We ran HISS on HgMg3NiRh (space group #5) and found that its mean atomic volume is 17.9 Å³ per atom.
We ran DFT (PBEsol) on RhSi (space group #14) and found that its mean atomic volume is 13.0 Å³ per atom. Experimentally, it has a volume of 13.04 Å³/atom (diffraction).
We ran BEEF-vdW on Ag2InZn (space group #65) and found that its mean atomic volume is 19.5 Å³ per atom.
We ran PET-OMat-S (machine-learned potential) on Ti2Rh4SiGe (space group Cmmm) (+1.5% biaxial strain in the (001) plane) and found that its lowest Γ-point phonon frequency excluding acoustic modes (imaginary reported as negative) is -62.07 cm^-1.
When LuO4Ta (space group #13) (uniaxial [010] strain of +1.6%) is calculated with PET-MAD-S 1.6 (machine-learned potential), the E_strained − E_unstrained is 1.087 meV atom⁻¹ and the uniaxial normal stress (compression negative) is 1.685 GPa.
When Hg3MgSe4 (space group #215) is calculated with DFT (PBEsol), the vt (polycrystal) is 1.423 km/s and the θD^el is 156.8 K.
We ran DFT-LDA on CuInMgS3 (space group #8) (remark: doubtful) and found that its reciprocal of the direction-averaged inverse hole effective mass is 0.275 m_0.
We ran SOGGA on Ge5Si3 (space group #215) and found that its mean atomic volume is 21.4 Å³ per atom.
We ran r2SCAN meta-GGA on Cd3MgTe4 (space group #25) and found that its mean atomic volume is 34.9 Å³ per atom.
We ran DFT (PBEsol) on CMgN2 (space group #166) (biaxially strained by +1.5% in the (0001) plane) and found that its E_strained − E_unstrained is 2.304 meV atom⁻¹ and its average in-plane normal stress (+ tensile, − compressive) is 2.440 GPa.
We ran TM on HfMoS8Sn2 (space group #12) (biaxially strained by +1.5% in the (010) plane) and found that its mean atomic volume is 22.5 Å³ per atom.
When Cs2FH2I3 (space group #42) is calculated with r2SCAN meta-GGA, the electron effective mass m* is 0.40 m_0.
We ran DFT-LDA on orthorhombic GeS (space group #62) (uniaxial [001] strain of -1.6%) (remark: doubtful: it relaxed to a cell whose proportions differ from the given one's by over 8%; without LO-TO splitting) and found that its top zone-centre optical mode is 312 cm^-1.
When C3GeSi4 (space group #25) (biaxially strained by +2% in the (001) plane) is calculated with PET-MAD-S 1.6 (machine-learned potential), the E_strained − E_unstrained is 9.087 meV atom⁻¹ and the average in-plane normal stress (+ tensile, − compressive) is 5.740 GPa.
We ran PBEsol on HSE06 bands+SOC on rock-salt CaSe (uniaxial [111] strain of +1.5%) and found that its direction-averaged μe at 300 K is 65.98 cm²/Vs, its electron mobility along the stress direction at 300 K is 65.80 cm²/Vs, its mean transverse electron mobility (⊥ to the loading axis, 300 K) is 66.06 cm²/Vs, its direction-averaged hole drift mobility at 300 K is 41.60 cm²/Vs, its longitudinal hole mobility μh (along the stress, T = 300 K) is 31.21 cm²/Vs and its mean transverse hole mobility μh (⊥ loading axis, T = 300 K) is 46.80 cm²/Vs.
When Ti2VSi2Ge (space group Cmmm) is calculated with DFT (PBEsol), the mean atomic volume is 14.0 Å³ per atom.
When ZnAlBO4 (space group I-4) (+0.8% biaxial strain in the (001) plane) is calculated with vdW-DF-cx, the calculated direct band gap is 4.316 eV.
We ran PET-OMat-S (machine-learned potential) on B2W3 (space group #127) (remark: without LO-TO splitting) and found that its top zone-centre optical mode is 586 cm^-1.
We ran PBE0 on HSSc (space group #187) and found that its calculated band gap is 2.40 eV.
We ran HSE06 hybrid DFT on InN4ScY2 (space group #65) and found that its calculated direct band gap is 1.908 eV.
When SbSe5 (space group #10) is calculated with r2SCAN meta-GGA, the D(E) averaged from about 0.4 eV below to about 0.4 eV above EF is 0.316 states/eV per atom and the maximum zone-centre phonon frequency ω_max of the modelled cell is 233.7 cm^-1.
When BiLuO8PY (space group #119) is calculated with r²SCAN+D3(BJ), the formation enthalpy is -2.64 eV per atom.
We ran HSE06 hybrid DFT on Ga5P2AsSb2 (space group R3m) and found that its calculated direct band gap is 0.279 eV.
We ran mBEEF on NbO4Ti (space group #65) and found that its formation enthalpy is -3.03 eV per atom.